Simulation summary

DFT (PBEsol) run on AlMn (space group No. 123), under 10 GPa finished: D(E) averaged from about 0.2 eV below to about 0.2 eV above EF = 0.973 states/eV per atom, Fermi velocity averaged over the Fermi surface = 2.871 10⁵ m/s, spin polarization around the Fermi energy = -82.34 %, highest spin moment of any atom = 1.764 Bohr magnetons; vs experiment: AlMn (τ, P4/mmm) at ambient pressure: ordered moment = 1.94 μB (for Mn)
HISS run on Ir₂Ti (space group No. 65) finished: D(E) averaged from about 0.2 eV below to about 0.2 eV above EF = 0.390 states/eV per atom
hybrid DFT (HSE06) run on NbNi₂ (space group No. 71), (001) biaxial strain, ε∥ = +3.6%, ε⊥ = 0 finished: D(E) averaged from about 0.2 eV below to about 0.2 eV above EF = 0.497 states/eV per atom, Fermi velocity averaged over the Fermi surface = 5.405 10⁵ m/s
DFT (PBEsol) run on KLiMgO₂ (space group No. 12) finished: Hill shear modulus = 30.22 GPa, E_VRH = 77.42 GPa, νH = 0.281, longitudinal sound velocity vl (polycrystalline) = 6.139 km s⁻¹, S-wave velocity of the polycrystalline material = 3.387 km s⁻¹
DFT (LDA) run on AlAs₂In₃Sb₂ (space group No. 160), +1.2% (0001) biaxial strain finished: D(E) averaged from about 0.2 eV below to about 0.2 eV above EF = 0.040 states/eV per atom
MVS run on 3R-InSe, +3% strain applied along the [1-100] axis finished: computed minimum vertical band gap = 1.461 eV; vs experiment: unstrained InSe (rhombohedral, R3m): smallest direct gap = 1.35 eV
WC run on FeSi-type RuSi (space group No. 198), -1.5% strain applied along the [001] axis finished: computed bandgap = 0.15 eV; vs experiment: unstrained RuSi (P213): band gap = 0.31 eV (activated resistivity)
PET-OMAD-S (machine-learned potential) run on Pt₂SiSnTi₂ (space group No. 115) finished: atomic volume = 18.0 Å³ per atom
DFT (PBEsol) run on AgLiO₄Sr₂ (space group No. 123) finished: compression modulus = 95 GPa
SevenNet-l3i5 (machine-learned potential) run on Ag₃Au₄ (space group No. 139) (remark: without LO-TO splitting) finished: top zone-centre optical mode = 147 1/cm
DFT (PBEsol) run on MgZnSe2 (space group R-3m) (remark: doubtful: the gap is so narrow that the bands may be inverted) finished: electron effective mass m* = 0.22 mₑ
MACE-MPA-0+D3(BJ) (machine-learned potential) run on BiNbO₄ (space group No. 36) finished: lowest zone-centre optic mode frequency (negative when imaginary) = -84.41 1/cm
DFT (r2SCAN) run on Cd₂HgIn₃S₃Sb₃ (space group No. 8) finished: average distance from Cd to its 4 nearest neighbors = 2.698 Å, average distance from Hg to its 4 nearest neighbors = 2.774 Å
N12-SX run on B2 CoGa, +3% (111) biaxial strain finished: D(E) averaged from about 0.2 eV below to about 0.2 eV above EF = 0.259 states/eV per atom, Fermi velocity averaged over the Fermi surface = 4.665 10⁵ m/s, E_strained − E_unstrained = 23.39 meV atom⁻¹, avg. in-plane stress (+ = tension) = 11.03 GPa
optB86b-vdW run on CaGa₆Ni (space group No. 123) finished: computed bandgap = 0.00 eV
rVV10 run on Cl₂OTe (space group No. 29) finished: ρ_calc = 3.954 g/cm3, mean distance to the closest neighbouring atom = 2.189 Å, a-axis length = 6.878 Å, b-axis lattice constant = 9.059 Å, c-axis lattice parameter = 5.782 Å, average distance from the Cl site to the atoms in its nearest-neighbour shell = 2.461 Å